Computed values

| Formula | Space group | Case | measured | Theory | Remark | Result |
|---|---|---|---|---|---|---|
| ditungsten nitride | I41/amd, No. 141 | Si incorporated on the W sublattice (Si_W) | - | r2SCAN meta-GGA | not checked against measurements; the host's order may not be its lowest; the ideal crystal is unstable in this method | Si impurity formation energy, referenced to bulk Si and bulk W 0.44 eV |
| HfO2 | Pca21 | Ti on Hf's site next to a vacancy of O, charge -1, spin 1/2, on the O site with 4 Hf at a mean 2.18 Å, about C1 symmetry | - | DD-PBE0 on HSE06 geometries | the electron may be partly the host's own | summed spin population Σρ(Hf) 0.01 electrons; summed spin population Σρ(O) 0.08 electrons; summed spin population Σρ(Ti) 0.91 electrons |
| elemental ruthenium | P63/mmc, No. 194 | random substitution of ruthenium by niobium, c = 12.0/100 per lattice site | - | GGA-PBEsol | - | shortest Nb–Nb distance 2.72 Å; minimum Nb–Ru nearest-neighbor distance 2.57 Å; shortest Ru–Ru distance 2.57 Å |
| α-AlF3(01-12) (CN = 5 site) | - | ligand transfer F* + AlCl(CH3)2 → CH3* + AlFCl(CH3), which hands CH3 to a top Al atom (originally bonded to 5 F), 1.92 nm^2 surface supercell | - | HSE06-D3(BJ)//r2SCAN+rVV10 | not checked against measurements | energy of the lowest-energy bound state located relative to the separated reactants -2.07 eV; reaction energy from the most stable bound state found to the separated products 2.96 eV |
| layered hexagonal (held flat) AlN with Mg on 16.7% of the cation sites and Ge on 16.7% of the cation sites | - | stress-free, one quasi-random Al32Mg8Ge8N48 cell | - | r2SCAN+rVV10 | not checked against measurements | ΔE vs. wurtzite (B4) 250.5 meV per formula unit |
| TS for inward diffusion of Cl at Cu(111) | - | 2.0 Cl atoms/nm², between the most stable surface site and the most stable site 2.15–4.3 Å below the surface | - | rev-vdW-DF2 | a whole plane shifted sideways, so it may depend on the slab's size; the saddle leads to a state with a displaced host atom | lower frequency of the two Cl modes orthogonal to the reaction coordinate in a rigid host 186 1/cm; upper transverse-mode frequency of chlorine in the rigid-lattice approximation 214 1/cm |
| (0001) surface of β-Si3N4 with 6.0 F/nm² and 6.0 NH/nm² | - | intact adsorbed HfBr4, θ = 0.67 nm⁻² | - | r2SCAN on r2SCAN+rVV10 geometries | - | ΔE_vac relative to the adsorbate-free surface 0.39 eV |
| Ir3Li | Imm2, No. 44 | - | a = 2.673, b = 8.695, c = 4.67 Å (diffraction, on the paper's own axes) | RPBE | - | a 2.7066 Å; b-axis lattice constant 8.8082 Å; lattice constant c 4.7284 Å |
| bare Ir(111) | - | band of the bend of CH bonded to two C and Ru (mixed with the C-C stretch of CH bonded to two C and Ru; the 4th highest in wavenumber of 6 such; 2 modes per cell) at the reacting site after the step RuCp2 → Ru(C5H5)* + C5H5*, 1.0 nm² cell | - | rev-vdW-DF2 | not checked against measurements; the product may have lower forms | IIR per cell (E ⊥ surface) 0.0 km/mol |
| 4H-SiC | P63mc | C on Si's site next to O on C's site, 4H polytype, charge +1, spin 1/2, on the hexagonal site of C and the quasi-cubic site of Si, about Cs symmetry, nucleus: Si with 4 C at 1.88 to 1.91 Å, 2.68 Å from the atom with the most spin | - | HSE06 hybrid DFT | the isotropic part lacks core polarization | isotropic hyperfine constant a(²⁹Si) -58.2 MHz; ²⁹Si anisotropic hyperfine parameter b (with A∥ = a + 2b) -4.15 MHz |
| uncharged 180° domain wall in an NbOI2-type monolayer of NbOClBr (Cl above, Br below) | - | started between two pairs of chains, two walls per 4 cells | - | r2SCAN+rVV10 | not checked against measurements; the wall may be at a saddle, and functionals differ widely | domain-wall energy per unit length (negative when stripes are favoured) 0.15 meV/Å; domain-wall width estimated from the steepest between-row gradient 3.9 Å; ratio of the peak polar displacement between domain walls to that of the monodomain layer 1 |
| rearranged form of fluorinated α-Al2O3(1-102), with terminal F and bridging F, after adsorbing 1.6 HF per nm² | - | removal of one surface atom as AlF3(g), 1.22 nm^2 surface supercell | - | HSE06//r2SCAN+rVV10 | not checked against measurements; a rebuilt layer, which a real surface needn't reach; an upper bound | ΔE_removal at the most favorable site found, with any ligands drawn from the surface 2.60 eV |
| amorphous phase of InGaZnO4 (3 K/ps quench) | - | Zn atom (neighbours O at 1.94, 1.99, 2.00 and 2.02 Å; nearest metal Zn at 3.04 Å; 2.17 Å from the defect) at an O vacancy (charge +2; the missing O was bonded to 2 Ga and 2 Zn; nearest metals Ga at 2.1 Å, Zn at 2.2 Å, Zn at 2.3 Å, Ga at 2.4 Å and In at 3.4 Å) | - | r2SCAN ΔSCF | not checked against measurements; a learned potential made the glass; without the cell's charged background, about 0.2 eV higher per unit of positive charge | ΔBE(Zn 2p) relative to the Zn mean in the defect-free film 0.22 eV |
| the reaction SiCl4* → SiCl3* + Cl* on Co/Si-terminated CoSi(100) precovered with 13.7 Si per nm² | - | 1.17 nm² cell | - | RPBE//rev-vdW-DF2 | the saddle is mainly another motion than the bond's breaking | saddle-point energy with respect to the gaseous reactant 1.16 eV |
| single Ag atom adsorbed on clean InAs(110) | - | - | - | r2SCAN+rVV10 | this method missed its lab check on barriers; the program warned about an electronic state | Ed (hopping, second easiest direction) 0.867 eV |
| clean AlN(10-10) surface | - | C atom (bonded to O and Mo, and to N of the surface; C-O 1.29 Å, C-Mo 2.20 Å, C-surface N 1.44 Å) of intact adsorbed Mo(CO)6, θ = 1.08 nm⁻² | - | r2SCAN ΔSCF on r2SCAN+rVV10 geometries | not checked against measurements; a bond of the surface opens | initial-state part of the C 1s shift (relative to C bonded to O and Mo in gaseous hexacarbonylmolybdenum) -0.30 eV |
| trinickel silicide | Pm-3m, No. 221 | Ag_i migration | - | RPBE on r2SCAN geometries | not checked against measurements | migration barrier in all three dimensions 1.46 eV; formation energy of the highest transition state for Ag migration, referenced to bulk Ag 6.03 eV |
| VSi2 | P6222 | N trapped at a vacancy of Si, N next to 1 Si and 3 V | - | r2SCAN meta-GGA | - | d_min(N-Si) 1.79 Å; d_min(N-V) 1.85 Å; N–vacancy distance (vacancy on the nearest ideal Si site) 1.09 Å |
| beta-gallium sesquioxide | C2/m, No. 12 | Mn incorporated on the Ga sublattice (Mn_Ga), charge -1, spin 5/2, on the Ga site with 6 O at a mean 2.00 Å, about Cs symmetry, nucleus: Ga with 6 O at 1.89 to 2.10 Å, 3.05 Å from the atom with the most spin, mean of 2 alike | - | DD-PBE0 on HSE06 geometries | - | ⁶⁹Ga quadrupolar coupling constant CQ -7.29 MHz; Voronoi spin population of the atom 0.002 electrons |
| non-crystalline In-Ga oxide of metal composition In:Ga = 1:1 | - | In atom (bonded to 6 O at 2.10 to 2.34 Å), quenched sample no. 7, free of defects | - | LAK on r2SCAN geometries | such values missed their lab check, which had only other elements; a learned potential made the glass; the sign means little, as η is near 1 | QCC C_Q for In-115 -150 MHz |
| antipolar orthorhombic (Pbca) Hf0.5Zr0.5O2 with K on 6.25% of the cation sites and compensating vacancies on 4.69% of the O sites | - | stress-free, one quasi-random Hf15Zr15K2O61 cell | - | HSE06 on r2SCAN+rVV10 geometries | not checked against measurements | calculated energy band gap (counting any defect levels) 5.18 eV |
| one F atom replacing one O atom in amorphous In-Ga-Zn oxide (In:Ga:Zn atomic ratio 1:3:2) | - | first coordination shell of the O site before defect formation: Ga 1.85 Å, In 2.06 Å, In 2.12 Å, Zn 2.47 Å | - | HSE06 hybrid DFT | a learned potential made the glass; not checked against measurements; one site in one model; it settled at another place or with other bonds | Fermi level, counted upwards from the conduction band minimum, at which the ion takes two electrons and parts into a neutral O vacancy and a distant ion (charge +1) 0.30 eV |
| cassiterite (tin(IV) oxide) | - | Ga-Sb pair (Ga_Sn–Sb_Sn), charge +1, spin 1/2, about Cs symmetry, nucleus: O with 1 Ga at 1.99 Å and 2 Sn at 2.07 Å, 2.8 Å from the atom with the most spin, mean of 2 alike | - | HSE06 hybrid DFT | - | ¹⁷O isotropic hyperfine coupling constant -3.38 MHz; ¹⁷O anisotropic HFCC A_aniso (A∥ = A_iso + 2A_aniso) -4.72 MHz; ¹⁷O quadrupole coupling constant 6.62 MHz; nuclear quadrupole coupling asymmetry η 0.09; Voronoi spin population of the atom 0.025 electrons; PAW-sphere s spin population of the atom 0.001 electrons |
| gaseous AlMe(OH2) | - | name: aqua(methyl)aluminium | - | G0W0@ωB97X-D3(BJ)//ωB97X-D3(BJ) | not checked against measurements | vertical ionization energy from occupied level 2 (counted from the HOMO, degenerate levels as one) 11.1 eV; vertical ionization energy from occupied level 3 (counted from the HOMO, degenerate levels as one) 13.3 eV; vertical ionization energy from occupied level 4 (counted from the HOMO, degenerate levels as one) 14.4 eV; vertical ionization energy from occupied level 5 (counted from the HOMO, degenerate levels as one) 17.0 eV; vertical ionization energy from occupied level 6 (counted from the HOMO, degenerate levels as one) 20.5 eV; vertical ionization energy from occupied level 7 (counted from the HOMO, degenerate levels as one) 21.4 eV |
| cubic diamond (carbon) | - | interstitial C (C_i), spin magnetic moments of 1 and 0 μB in charge states -1 and -2, respectively, metastable in charge state -1 | - | HSE06 hybrid DFT | - | (2-/-) charge transition level above the VBM 4.93 eV; (2-/-) charge transition level below the CBM 0.36 eV |
| amorphous 1:1:4 indium-gallium-zinc oxide | - | O atom (neighbours Zn at 1.93 Å (which has 4 O), Zn at 1.99 Å (4 O), Zn at 2.00 Å (4 O), Zn at 2.05 Å (4 O)), quenched, defect-free, sample ID 6, 1 eV broadening applied, energy calibrant: measured ZnO peak | - | r2SCAN with half a core hole | such values missed their lab check; a learned potential made the glass | O K-edge absorption threshold (taken at a cross-section of 0.25 Mb) 532.22 eV; O K-edge XAS centroid (528–548 eV) 538.80 eV; E_peak (O K-edge XAS, peak 1 of 2) 536.5 eV; position of the 2nd of 2 oxygen K-edge absorption peaks 542.3 eV |
| Al3Ru2 | I4/mmm, No. 139 | Be incorporated on the Al sublattice (Be_Al), most stable of the symmetry-inequivalent sites, chemical-potential limits from the pure elements or the onset of spontaneous vacancies, other compounds neglected | - | optB86b-vdW on r2SCAN geometries | not checked against measurements | heat of solution of bulk beryllium at the Ru-rich limit -0.29 eV; heat of solution of bulk beryllium at the Al-rich limit 0.83 eV |
| cobalt metal | P63/mmc, No. 194 | Nb substituting for Co at an ⟨a⟩-type edge dislocation on the prismatic plane, b = 1/3⟨11-20⟩, line direction [0001], slip plane (1-100), one defect per 8.2 Å of dislocation line | - | RPBE | - | nearest-neighbor distance of Nb in the bulk 2.57 Å; Löwdin partial charge of Nb in bulk material -0.14 e; m_Hirshfeld(Nb) in the bulk 0.62 μB |
| a-Ta2O5 with OH coverage of 4.7 nm⁻² | - | C atom (in C4H13N2OTi; bonded to 3 H and N; C-N 1.44 Å; one of 2 alike) of the adsorbed product of the step O-Ti(NMe2)3* + H2O → O-Ti(NMe2)2(OH)* + HNMe2 (earlier: Ti(NMe2)4 binds at O-H and loses NMe2 as HNMe2), θ = 0.79 nm⁻² | - | PBEsol ΔSCF on r2SCAN+rVV10 geometries | not checked against measurements; one small patch, and a learned potential made the glass; the surface is metastable, as it has a lower form; the product may have lower forms | C 1s core-level shift referenced to C with 3 H neighbours and one N neighbour in Ti(NMe2)4 vapour, averaged over 8 such atoms -0.28 eV |
| ordered Mg0.25Zn0.75Se | P-43m, No. 215 | O interstitial (O_i), ordered alloy | - | DD-RSH-CAM | a lower state may be missing; this method missed its lab check | maximum stable charge state 1 e; lowest value of q among the stable charge states -2 e |
| polar orthorhombic (Pca21) HfO2 with Y on 3.12% of the cation sites and V on 3.12% of the cation sites | - | stress-free, Hf30YVO64 SQS supercell, one configuration | - | HSE06 hybrid DFT | not checked against measurements | mean optical dielectric constant 4.46 |
| the intermediate in the aqueous cleavage of the Ti-N bond of TiF3-NHTi(OH)3 (a cluster model of the oxidised surface of a nitride of Ti) by F⁻ | - | 3 further explicit waters, etchant at 1 mol/L, a path on which the metal first binds the new group; at this point: with the bond whole and a new group other than water on the metal | - | B3LYP-D4/C-PCM | - | Ti(central)–N(leaving) bond length 2.126 Å; d(Ti–O) of the new bond 2.124 Å; angle between the newly bound group and the leaving group at the reaction center 86 degrees |